Computed values

Formula & Symmetry & System & experiment & Theory & Remark & Result \\
\hline
Ge2PN3 & P2_1, #4 & - & - & optB88-vdW & doubtful: it relaxed to a cell whose proportions differ from the given one's by over 8% & cell volume per atom 13 A^3/atom \\
LaTeF & P6_3/mmc, #194 & - & - & PBEsol & doubtful & ε_∞ (isotropic average) 8.364; κ_l,avg (300 K) 5.066 W/(m K); κ_lat ⊥ c at room temperature 4.592 W/(m K); c-axis phonon thermal conductivity κ_ph at room temperature 6.016 W/(m K); isotropic average of the lattice thermal conductivity tensor at room temperature in the absence of isotopic disorder 5.192 W/(m K); long-wavelength index of refraction (isotropic average) 2.892 \\
ordered In0.25Ga0.5Al0.25Sb & I-4, #82 & +3% axial strain along [110] at fixed cross-section & - & HSE06 & - & calculated band gap 0.7 eV \\
FeB-type hafnium monosilicide & - & ε_biax = +0.5% in the (100) plane & unstrained HfSi (Pnma): volume = 16.97 Å³/atom (diffraction) & r2SCAN & - & cell volume per atom 17 A^3/atom \\
HgSn2Se2Te & P3m1, #156 & - & - & r²SCAN+SOC & - & density of states within about 0.2 eV of the Fermi energy 0.298 states/eV per atom \\
Al2BP2As & I-4m2, #119 & ε_biax = -0.8% in the (001) plane & - & r2SCAN & - & E_strain 1.299 meV/atom; direction-averaged in-plane stress σ_ip (positive for tension) -1.425 GPa \\
AlGaSTe2 & Cc, #9 & - & - & r2SCAN & doubtful: two programs disagree under PBEsol & mean nearest-neighbor distance d_NN(Ga) 2.230 Å \\
Zr2TiAg & P4/mmm & on the lattice of Zr2TiCu & - & r2SCAN & - & lowest optical-branch frequency at the BZ center (negative for an imaginary mode) 118.1 cm^-1 \\
cubic Laves phase NbCo2 & - & - & - & r2SCAN & - & density of states within about 0.2 eV of the Fermi energy 1.475 states/eV per atom \\
BaAgZn2Ga & Imm2, #44 & external pressure of 4 GPa & - & PBEsol & - & lowest optical-branch frequency at the BZ center (negative for an imaginary mode) 36.33 cm^-1 \\
MnIr3 & P4/mmm, #123 & ε_biax = +2.25% in the (110) plane & - & r2SCAN & not the ground state & cell volume per atom 14 A^3/atom \\
Mg2Hg5S7 & R3m, #160 & - & - & PBEsol & - & K_0 59 GPa \\
LuTaGe4 & Amm2, #38 & - & - & SCAN+rVV10 & - & cell volume per atom 17 A^3/atom \\
CdSi & Cmcm, #63 & - & - & BLYP & doubtful: it includes the strain energy of another functional's geometry & ΔH_f 0.3 eV/atom \\
monoclinic NO2 & P21/c & at 4 GPa & - & r²SCAN+D3(BJ) & - & maximum first-shell bond length around nitrogen 1.184 Å; (V − V_0)/V_0 -16.95 % \\
In4PSb3 & R3m & - & - & rMS-RPBEl & doubtful: it includes the strain energy of another functional's geometry & ΔH_f -0.1 eV/atom \\
Mg2GaSbN4 & Pmn2_1, #31 & - & - & PBEsol & doubtful: two programs disagree under PBEsol & ΔH_f -0.5 eV/atom \\
ordered Sc0.25Al0.75N & Pm, #6 & ε_biax = +2% in the (100) plane & - & PBEsol & - & cell volume per atom 12 A^3/atom \\
Ba3NF3 & P2_1/m, #11 & - & - & r2SCAN & without LO-TO splitting & highest optical phonon frequency at Γ 379 cm^-1 \\
Tl2In3P3S3 & Pm, #6 & - & - & r2SCAN & - & electron band mass 0.11 mₑ \\
TaNb2W3 & Amm2, #38 & - & - & LDA & doubtful: it includes the strain energy of another functional's geometry & ΔH_f -0.1 eV/atom \\
La2AgP2O & C2/m, #12 & - & - & HSE06 & - & calculated band gap 0.6 eV \\
YScIn2N4 & I-4m2, #119 & +4.5% biaxial (001) strain at constant perpendicular cell length & - & PBEsol & - & calculated band gap 0.9 eV \\
W2Mo & P4/mmm, #123 & - & - & r2SCAN & - & c-axis resistivity–mean free path product 7.829 10⁻¹⁶ Ω m² \\